First-principles data

CaTlO6I (P312, trigonal) / LDA / V/N: 14 Å^3/atom
LaScGa2 (P4/mmm, tetragonal) / HSE06 / V/N: 23 Å^3/atom
TiSi2S6 (P-31m, trigonal) / MS1 / V/N: 17 Å^3/atom
Hf2ZrVN4 (P3m1, trigonal) / r2SCAN+SOC / V/N: 11 Å^3/atom
ZrTaAlC (P63mc) / PET-OMat-S (machine-learned potential) / V/N: 16 Å^3/atom
Ni5Sb (Cmmm, orthorhombic) / PET-OMat-S (machine-learned potential) / V/N: 12 Å^3/atom
KBaBiWO6 (F-43m) / PBEsol / V/N: 15 Å^3/atom
FeB-type TiSi (Pnma, orthorhombic), +1% biaxial strain in the (001) plane / optB86b-vdW / V/N: 15 Å^3/atom
Ca6SiGeO2 (Imm2, orthorhombic) / r2SCAN / V/N: 21 Å^3/atom
L12 Fe3Ge / PBEsol / V/N: 11 Å^3/atom; vs expt.: Fe3Ge (P63/mmc): volume = 12.21 Å³/atom (diffraction)
Sr2Ag3In (Cm, monoclinic), at 1 GPa / PBEsol / V/N: 25 Å^3/atom
In4P3As (P3m1, trigonal), +1.6% uniaxial strain along [0001] / HSE06 / V/N: 27 Å^3/atom
YPd (Cmcm, orthorhombic), +2.4% uniaxial strain along [010] / MEAM (force field) / V/N: 22 Å^3/atom
Mg2Hg2S2SeTe (Cm, monoclinic) / r2SCAN / V/N: 28 Å^3/atom
SrMoF6 (P312, trigonal), +1.6% biaxial strain in the (11-20) plane / r2SCAN / V/N: 17 Å^3/atom
Hf2ZrS4Te2 (P3m1, trigonal), at 1 GPa / r2SCAN+D3(BJ) / V/N: 24 Å^3/atom